{"formula": "GaAl2PAs2", "sg": "P3m1, trigonal", "case": "+1.5% strain along the [0001] axis, no transverse cell relaxation", "xc": "DFT-LDA", "harmonic average of the effective mass of holes over crystal directions [m_e]": 0.153}
{"formula": "barium nickel tetrafluoride", "sg": "Cmc21, orthorhombic", "xc": "PBE+U", "cell length a [Å]": 4.180, "cell length b [Å]": 14.79, "c lattice constant [Å]": 5.876, "experiment": "a = 4.159, b = 14.492, c = 5.808 Å (296 K, diffraction, on the paper's own axes)"}
{"formula": "NbWS2Se2", "case": "sheet, -0.75% biaxial strain in its plane", "xc": "r2SCAN+rVV10", "remark": "doubtful", "E_vac − E_F [eV]": 5.93}
{"formula": "Ba3Zr2TiO9", "sg": "P-3m1, trigonal", "xc": "DFT (PBE)", "enthalpy of formation [eV atom⁻¹]": -3.25}